Computed values

Cu5FeO4 [P-1] by hybrid DFT (HSE06) -> largest atomic magnetic moment 3.67 μ_B, saturation magnetization 0.00 T, ferromagnetic stabilization energy relative to the lowest competing magnetic order -281 meV per magnetic atom
tetragonal Al9Fe6Ge [P4/nmm] by DFT (r2SCAN) -> largest atomic magnetic moment 1.11 μ_B, saturation magnetization 0.00 T, Fermi-level spin polarization magnitude 0.00 %
triclinic NbCrO5 [P-1] by r²SCAN+U+rVV10 -> largest atomic magnetic moment 0.87 μ_B, saturation magnetization 0.00 T, ferromagnetic stabilization energy relative to the lowest competing magnetic order -4 meV per magnetic atom
orthorhombic SnFeNiMgSe4 [Cmcm] by r²SCAN+rVV10 (remark: the magnetic order is undecided) -> largest atomic magnetic moment 3.20 μ_B, saturation magnetization 0.22 T, Fermi-level spin polarization magnitude 30 %
orthorhombic FeCrGe [Pmmn] by DFT (r2SCAN) -> largest atomic magnetic moment 2.49 μ_B, saturation magnetization 0.00 T, Fermi-level spin polarization magnitude 0.00 %
tetragonal V2MgO3 [I4/mmm] by r²SCAN+U -> largest atomic magnetic moment 2.19 μ_B, saturation magnetization 0.00 T, ferromagnetic stabilization energy relative to the lowest competing magnetic order -274 meV per magnetic atom
cubic PtCo2Mn [Fm-3m] by DFT (r2SCAN) -> largest atomic magnetic moment 3.65 μ_B, saturation magnetization 1.81 T, Fermi-level spin polarization magnitude 56 %, ferromagnetic stabilization energy relative to the lowest competing magnetic order 152 meV per magnetic atom
orthorhombic molybdenum diphosphide (MoP2) [Pnnm] by r²SCAN+rVV10 -> largest atomic magnetic moment 1.11 μ_B, saturation magnetization 0.00 T, ferromagnetic stabilization energy relative to the lowest competing magnetic order -118.3 meV per magnetic atom
monoclinic Nb2AlScTe6 [P2_1/c] by r²SCAN+rVV10 (remark: the magnetic order is undecided) -> largest atomic magnetic moment 0.10 μ_B, saturation magnetization 0.01 T, Fermi-level spin polarization magnitude 5 %, ferromagnetic stabilization energy relative to the lowest competing magnetic order 1 meV per magnetic atom
orthorhombic AlGa2Co [Cmcm] by DFT (r2SCAN) -> largest atomic magnetic moment 0.65 μ_B, saturation magnetization 0.00 T, Fermi-level spin polarization magnitude 0.00 %, ferromagnetic stabilization energy relative to the lowest competing magnetic order -9 meV per magnetic atom
Mn2Pd3S6 [P-3m1] by DFT (r2SCAN) -> largest atomic magnetic moment 4.16 μ_B, saturation magnetization 0.00 T, ferromagnetic stabilization energy relative to the lowest competing magnetic order -64 meV per magnetic atom
rhombohedral Tc3La4O12 [R-3] by hybrid DFT (HSE06) -> largest atomic magnetic moment 1.64 μ_B, saturation magnetization 0.00 T, ferromagnetic stabilization energy relative to the lowest competing magnetic order -116 meV per magnetic atom
DyV2O4 [Fddd] by r²SCAN+U (remark: 4f moments left out) -> largest atomic magnetic moment 1.81 μ_B, saturation magnetization 0.00 T, ferromagnetic stabilization energy relative to the lowest competing magnetic order -78 meV per magnetic atom
CuGe2O5 [Pmma] by r²SCAN+rVV10 -> largest atomic magnetic moment 0.70 μ_B, saturation magnetization 0.00 T, ferromagnetic stabilization energy relative to the lowest competing magnetic order -30 meV per magnetic atom
Sr3Co2O5Br2 [C2] by HSE06+D3 -> largest atomic magnetic moment 2.81 μ_B, saturation magnetization 0.00 T, ferromagnetic stabilization energy relative to the lowest competing magnetic order -150 meV per magnetic atom
hexagonal Ni16OS15 [P-6m2] by DFT (r2SCAN) -> largest atomic magnetic moment 1.27 μ_B, saturation magnetization 0.00 T
VO [Pmmn] by hybrid DFT (HSE06) -> largest atomic magnetic moment 2.16 μ_B, saturation magnetization 0.00 T, ferromagnetic stabilization energy relative to the lowest competing magnetic order -358 meV per magnetic atom
Li2Nb2Fe3CoP4 [P-42m] by DFT (r2SCAN) -> largest atomic magnetic moment 1.93 μ_B, saturation magnetization 0.00 T, Fermi-level spin polarization magnitude 0.00 %, ferromagnetic stabilization energy relative to the lowest competing magnetic order -37 meV per magnetic atom
orthorhombic CrVGe2 [Pnma] by DFT (r2SCAN) -> largest atomic magnetic moment 2.66 μ_B, saturation magnetization 0.00 T, Fermi-level spin polarization magnitude 0.00 %, ferromagnetic stabilization energy relative to the lowest competing magnetic order -132 meV per magnetic atom
monoclinic Pt2MoTi [P2_1/m] by DFT (r2SCAN) -> largest atomic magnetic moment 0.49 μ_B, saturation magnetization 0.00 T, Fermi-level spin polarization magnitude 0.00 %, ferromagnetic stabilization energy relative to the lowest competing magnetic order -18 meV per magnetic atom
orthorhombic manganese monophosphide [Pnma] by DFT (r2SCAN) -> largest atomic magnetic moment 2.25 μ_B, saturation magnetization 0.00 T, Fermi-level spin polarization magnitude 0.00 %, ferromagnetic stabilization energy relative to the lowest competing magnetic order -26 meV per magnetic atom; vs expt.: ordered moment = 1.29 μB (for Mn), saturation moment per atom = 0.6 μB (B31, 2S per Mn from saturation magnetization)
tetragonal MoVHf2Sb2 [P-4m2] by DFT (r2SCAN) -> largest atomic magnetic moment 1.45 μ_B, saturation magnetization 0.00 T, Fermi-level spin polarization magnitude 0.00 %, ferromagnetic stabilization energy relative to the lowest competing magnetic order -36 meV per magnetic atom
CaZr5C3 [C2/m] by DFT (r2SCAN) (remark: the magnetic order is undecided) -> largest atomic magnetic moment 0.20 μ_B, Fermi-level spin polarization magnitude 48 %, ferromagnetic stabilization energy relative to the lowest competing magnetic order 0.0 meV per magnetic atom
hexagonal AlGaNi2S5 [P6_3mc] by DFT (r2SCAN) -> largest atomic magnetic moment 1.34 μ_B, saturation magnetization 0.00 T, ferromagnetic stabilization energy relative to the lowest competing magnetic order -153 meV per magnetic atom